DFT results

hexagonal molybdenum ditelluride by r2SCAN+rVV10 -> V/N 25.8 Å3/atom [observed: volume = 24.96 Å³/atom (diffraction)]
CrTh2VS6 in P21/c by r²SCAN -> calculated smallest direct gap 0.72 eV
tetragonal ScTiGe in P4/nmm by r²SCAN -> ρ 4.92 g/cm^3, energy relative to competing phases -43 meV/atom, atomisation energy per atom 5.00 eV atom⁻¹, DOS at the Fermi level 0.53 per eV per atom
trigonal Sr9Dy4Ga2O18 in P-3c1 by HSE -> V/N 14.8 Å3/atom